formula, space group, system, functional, remark, computed energy band gap [eV], observed
W2Mo, Fmmm, "+3% uniaxial strain along [100], other dimensions held", PBEsol, -, 0.00, -
Na2Mg5Sn3, I4/mmm, "+2.25% biaxial strain in the (001) plane, other dimensions held", TPSS, -, 0.00, -
ScAl3O6, R3, -0.5% biaxial strain in the (0001) plane, PBEsol, -, 5.19, -
pentlandite nonacobalt octasulfide, -, -, PBEsol, -, 0.00, "band gap 0 eV (metallic, no gap)"
SnGe3Si8, P3m1, +1% uniaxial strain along [0001], PBEsol, -, 0.00, -
W2TiVO8, Pmmm, +1.8% shear strain between [010] and [001], r2SCAN, doubtful, 0.00, -
antifluorite lithium oxide, -, at 16 GPa, HSE06@PBE, -, 6.97, Li2O (Fm-3m) at ambient pressure: band gap 8.0 eV
Li2BiSbO6, R3, "+1.6% biaxial strain in the (0001) plane, other dimensions held", LDA, -, 1.40, -
γ-Si3N4, Fd-3m, -, vdW-DF-C09, -, 3.25, band gap 5.05 eV
WMoS2Te2, -, sheet, HSE06@PBE, -, 1.67, -
SnCdO2, Cm, on the lattice of SnGeO2, PBE0@PBE, -, 1.89, -
Sn3S4Se2, P-3m1, -, HSE06, -, 1.50, -
ordered In0.5Ga1.5O3, R3, on the lattice of InAl3O6, PBEsol, -, 3.02, "In0.5Ga1.5O3 (alloy, monoclinic beta-Ga2O3 type (dominant), C2/m): band gap 4.55 eV (film)"
TiSiO4 (titanium orthosilicate), F-43m, -, PBEsol, -, 4.09, -
CoNiAl2, P21, -, optB88-vdW, -, 0.00, -
cubic barium titanate, Pm-3m, -2.4% biaxial strain in the (001) plane, PBE0, -, 3.98, "unstrained BaTiO3 (Pm-3m): band gap 3.41 eV (thermal gap from high-temperature equilibrium conductivity (above 600 C), conductivity minimum vs PO2)"
WCrSi4, Cmmm, "+1.6% biaxial strain in the (001) plane, other dimensions held", WC, -, 0.00, -
Na2In2GeS6, Cc, +1.6% uniaxial strain along [001], HSE06@PBE, -, 3.35, "unstrained Na2In2GeS6 (Cc): band gap 3.17 eV (powder, 298 K, UV-vis diffuse reflectance)"
NaInO2 (sodium indate), R-3m, -, PBEsol, -, 1.84, band gap 3.9 eV (powder)
Ti2NF2Br, Pmmm, -, LDA, -, 0.00, -
ordered Mg0.5Zn0.5O, Cm, at 3 GPa, PBE0, -, 4.46, "Mg0.5Zn0.5O (alloy): band gap 4.5 eV (film, metastable solid solution)"
WZrS2Te2, P-6m2, -, HSEsol, -, 0.00, -
In3GaAl2N6, P3m1, P3m1 order with 12% unlike pairs, PBEsol, -, 0.35, -
CuAu-ordered Ga2PAs, P-4m2, "+1% uniaxial strain along [001], other dimensions held", HSE06@PBE, -, 1.83, "unstrained GaP0.5As0.5 (alloy, F-43m): band gap 2.05 eV"
wurtzite AlAs, P63mc, -, GW (G0W0@PBEsol), "doubtful: the k-points may have missed a band edge, or a crossing of bands", 2.33, AlAs (F-43m): band gap 2.16 eV
4H-carbon, -, +0.8% uniaxial strain along [0001], GW (G0W0@PBEsol), -, 5.85, unstrained C (diamond): band gap 5.47 eV (near room temperature)
Mg2HfSnO6, P4/mmm, -, PBEsol, -, 0.77, -
Ga2TeSe, P3m1, -2.4% biaxial strain in the (0001) plane, HSE06@PBE, -, 1.15, "GaTe0.5Se0.5 (alloy, monoclinic, C2/m): band gap 1.8 eV (nanostructure, photoluminescence)"
HfPtSi, F-43m, +2% uniaxial strain along [001], GW (G0W0@PBE), -, 1.54, -
SnO2 (tin dioxide), P3221, -, HSEsol, -, 3.34, "SnO2 (rutile, P42/mnm): band gap 3.6 eV (single crystal)"
Ge2N2O, Cmc21, "+2.4% biaxial strain in the (100) plane, other dimensions held", PBE, -, 2.18, -
CdO, Fm-3m, -, r2SCAN+D3(BJ), doubtful: the gap is so narrow that the bands may be crossed or inverted, 0.06, "optical gap 2.1 eV (mostly optical values, may exceed electronic gap)"